First-principles data

- Rb4BeAsP (space group R3m): rSCAN ΔH_f -0.48 eV/atom
- ordered Mg0.5Zn0.5S (space group Pmc2_1, #26), uniaxial strain ∥ [010]: -2.4%: DFT-r2SCAN reciprocal of the direction-averaged inverse hole effective mass 0.685 m_e, energy difference ΔE with respect to the unstrained lattice 2.699 meV per atom, uniaxial stress (tension positive) -1.674 GPa
- CaCuOS (space group P6_3mc, #186): DFT-PBEsol (remark: without LO-TO splitting) highest-frequency Γ mode without LO–TO splitting 480 cm⁻¹
- Ag3AuSe2 (space group R32): SevenNet-l3i5 (machine-learned potential) V/N 23.1 Å^3/atom [measured: Ag3AuSe2 (I4132): volume = 20.52 Å³/atom (diffraction)]
- Al2Se5 (space group C2/m), at 4.5 GPa: r²SCAN+D3(BJ) lattice parameter a 11.96 Å, b-axis length 3.702 Å, lattice parameter c 8.450 Å, mass density 4.879 g/cc, avg. NN distance r_NN 2.387 Å, shortest Al–X distance (X in the first shell) 2.315 Å
- HgSnSeTe (space group P6_3mc, #186), P = 4.5 GPa: LDA (VWN) calculated band gap E_g 0.00 eV
- HfAg (space group P4/nmm, #129): SevenNet-l3i5 (machine-learned potential) V/N 19.8 Å^3/atom
- SrPO3 (space group I4/mmm): DFT-PBEsol (remark: without LO-TO splitting) highest-frequency Γ mode without LO–TO splitting 670 cm⁻¹
- SrMgZn2Ga2 (space group P-3m1, #164), lattice parameters set to SrMgAg2Ga2 values: DFT-r2SCAN DOS within ~0.2 eV of E_F 0.391 states/eV per atom
- Cr4SnS8 (space group F-43m), spins parallel: DFT (LDA) maximum local spin moment 2.525 Bohr magnetons
- CS2 (carbon bisulfide) (space group P4_2/mnm, #136): DD-RSH-CAM calculated minimum direct band gap 5.879 eV
- Pb2GeO4 (space group Pnma): DFT-r2SCAN mass density 7.994 g/cc, avg. NN distance r_NN 1.913 Å, lattice parameter a 7.529 Å, b-axis length 5.701 Å, lattice parameter c 10.67 Å, avg. NN distance at the Ge site (4 neighbors) 1.763 Å
- C7H5P (space group Pc, #7), uniaxial strain ∥ [010]: +0.5%: r²SCAN+D3(BJ) (remark: doubtful) reciprocal of the direction-averaged inverse hole effective mass 2.558 m_e
- Zn2Ge2As3P (space group C2): MACE-MPA-0 (machine-learned potential) ΔH_f -0.18 eV/atom
- Ag2TeCl6 (space group R-3), R-3 order with 33% unlike pairs: r²SCAN+D3(BJ) (remark: doubtful: a label or description may not fit the structure that was computed) V/N 24.8 Å^3/atom
- ordered In0.4Ga0.6As0.4Sb0.6 (space group R3m, #160): DFT-PBEsol ΔH_f -0.12 eV/atom
- Pt2NiZn (space group I4/mmm, #139), spins antiparallel between neighbouring (110) planes: DFT-PBEsol DOS within ~0.4 eV of E_F 0.952 states/eV per atom, maximum local spin moment 0.655 Bohr magnetons, total energy relative to the FM-initialised calculation 4.94 meV per Ni atom
- ordered InTa0.5Nb0.5O4 (space group P2, #3): WC reciprocal of the direction-averaged inverse hole effective mass 1.971 m_e
- PdAlCl6 (space group P-1, #2): DFT-PBEsol (remark: doubtful: the average over energy may be far from the value at the Fermi level itself, and can even change the other way) DOS within ~0.2 eV of E_F 0.647 states/eV per atom
- WSe2 (tungsten(IV) selenide) (space group P-6m2, #187), P = 4 GPa: rev-vdW-DF2 average electron effective mass 0.49 m_e
- HfAg3 (space group Pm-3m, #221): rev-vdW-DF2 DOS within ~0.2 eV of E_F 1.195 states/eV per atom, mean Fermi speed 3.264 10⁵ m/s
- SnSi4O9 (space group C2, #5), P = 3 GPa: DFT-HSE06 lattice parameter a 7.016 Å, b-axis length 11.00 Å, lattice parameter c 4.335 Å, mass density 4.079 g/cc, avg. NN distance r_NN 1.671 Å, shortest O–X distance (X in the first shell) 1.597 Å
- Mg3WO6 (space group R3): DFT-HSE06 calculated minimum direct band gap 4.502 eV
- Y3Sc3In2N8 (space group P2/m, #10): DFT-HSE06 lattice parameter a 5.729 Å, b-axis length 3.319 Å, lattice parameter c 10.94 Å, mass density 6.011 g/cc, avg. NN distance r_NN 2.316 Å, β angle of the conventional unit cell 99.10 °